* ceria (CeO2): SevenNet-l3i5 (machine-learned potential) volume per atom 14 Å3/atom [measured: volume = 13.18 Å³/atom (298 K, diffraction)]
* cubic Au (Fm-3m), external pressure of 3 GPa: vdW-DF-cx volume per atom 17 Å3/atom [measured: Au (Fm-3m) at ambient pressure: volume = 16.96 Å³/atom (diffraction)]
* trigonal Cu2Al3 (P-3m1), (0001)-plane biaxial strain: -2%: PET-MAD-S 1.6 (machine-learned potential) volume per atom 14 Å3/atom
* GaBAs2 (P-4m2): GGA-PBE volume per atom 19 Å3/atom
* tetragonal Ti2Cd (I4/mmm), (001)-plane biaxial strain: +1.6%: r²SCAN volume per atom 18 Å3/atom [measured: unstrained Ti2Cd (I4/mmm): volume = 18.36 Å³/atom (diffraction)]
* zinc-blende ZnSe (F-43m), -0.75% biaxial strain in the (001) plane: PET-MAD-S 1.6 (machine-learned potential) volume per atom 23 Å3/atom [measured: unstrained ZnSe (F-43m): volume = 22.55 Å³/atom (diffraction)]
* TiP-type ZrAs (P63/mmc): r²SCAN volume per atom 20 Å3/atom [measured: volume = 20.16 Å³/atom (diffraction)]
* trigonal CaMg2Bi2 (P-3m1), external pressure of 2 GPa: GGA-PBEsol volume per atom 28 Å3/atom [measured: CaMg2Bi2 (P-3m1) at ambient pressure: volume = 29.57 Å³/atom (173 K, diffraction)]
* D022 TaAl3 (I4/mmm), (110)-plane biaxial strain: -1.2%: EAM (force field) volume per atom 17 Å3/atom [measured: unstrained TaAl3 (I4/mmm): volume = 15.75 Å³/atom (293 K, diffraction)]
* rhombohedral BaTiO3, (0001)-plane biaxial strain: +1.5%: rigid-ion Morse (force field) (remark: doubtful) volume per atom 13 Å3/atom [measured: unstrained BaTiO3 (R3m): volume = 12.84 Å³/atom (diffraction)]
* CuAu-ordered Ga0.5Al0.5N: GGA-PBEsol volume per atom 11 Å3/atom
* 2H-SiC: Vashishta (force field) volume per atom 10 Å3/atom [measured: volume = 10.34 Å³/atom (diffraction)]
* rock-salt CaO (Fm-3m), [111] axis strained uniaxially by -0.8%: rigid-ion Morse (force field) volume per atom 14 Å3/atom [measured: unstrained CaO (Fm-3m): volume = 13.92 Å³/atom (298 K, diffraction)]
* cubic ordered AlAs0.25P0.75 (P-43m): GFN1-xTB (tight binding) volume per atom 21 Å3/atom
* white tin (Sn), external pressure of 8 GPa: r²SCAN volume per atom 25 Å3/atom [measured: Sn (I41/amd) at ambient pressure: volume = 27.06 Å³/atom (298 K, diffraction)]
* L12 Ag3Mg (Pm-3m): MACE-MPA-0 (machine-learned potential) volume per atom 18 Å3/atom [measured: volume = 17.34 Å³/atom (diffraction)]
* tetragonal HfRuNiSi2 (I-4m2): revPBE volume per atom 15 Å3/atom
* tetragonal K2PdBr4 (P4/mmm), [001] axis strained uniaxially by +2%: WC volume per atom 34 Å3/atom [measured: unstrained K2PdBr4 (P4/mmm): volume = 33.79 Å³/atom (diffraction)]
* FeAs2 (Pnnm), +1.5% uniaxial strain along [100]: GGA-PBEsol volume per atom 15 Å3/atom [measured: unstrained FeAs2 (Pnnm): volume = 15.24 Å³/atom (diffraction)]
* antifluorite Li2Se, external pressure of 2 GPa: GGA-PBEsol volume per atom 17 Å3/atom [measured: Li2Se (Fm-3m) at ambient pressure: volume = 18.05 Å³/atom (diffraction)]
* zinc-blende CdS, (001)-plane biaxial strain: -2.4%: revTPSS volume per atom 25 Å3/atom [measured: unstrained CdS (F-43m): volume = 24.81 Å³/atom (diffraction)]
* tetragonal RuCoSi2 (P4/mmm): r²SCAN volume per atom 11 Å3/atom
* c-BN, external pressure of 2 GPa: PET-OMAD-S (machine-learned potential) volume per atom 6 Å3/atom [measured: BN (F-43m) at ambient pressure: volume = 5.91 Å³/atom (diffraction)]
* B2 GaRu: r²SCAN volume per atom 13 Å3/atom [measured: volume = 13.64 Å³/atom (diffraction)]
* defect chalcopyrite ZnGa2S4: GGA-PBEsol volume per atom 20 Å3/atom
* cubic BeHg3Te4 (P-43m): GGA-PBE volume per atom 33 Å3/atom
* TiAg (P-3m1): PET-OMAD-S (machine-learned potential) volume per atom 17 Å3/atom [measured: TiAg (P4/mmm): volume = 17.17 Å³/atom (diffraction)]
* tetragonal CuInTe2 (I-42d): LDA volume per atom 29 Å3/atom [measured: volume = 29.33 Å³/atom (diffraction)]
* L12 TaRh3 (Pm-3m): LDA volume per atom 14 Å3/atom [measured: volume = 14.38 Å³/atom (diffraction)]
* alpha-quartz SiO2 (P3121): WC volume per atom 12 Å3/atom [measured: volume = 12.62 Å³/atom (diffraction)]
* cubic CsCdBr3: PBE+D3 volume per atom 35 Å3/atom [measured: volume = 30.28 Å³/atom (diffraction)]
* rhombohedral TaNbMoC2 (R3m): PET-OMat-S (machine-learned potential) volume per atom 13 Å3/atom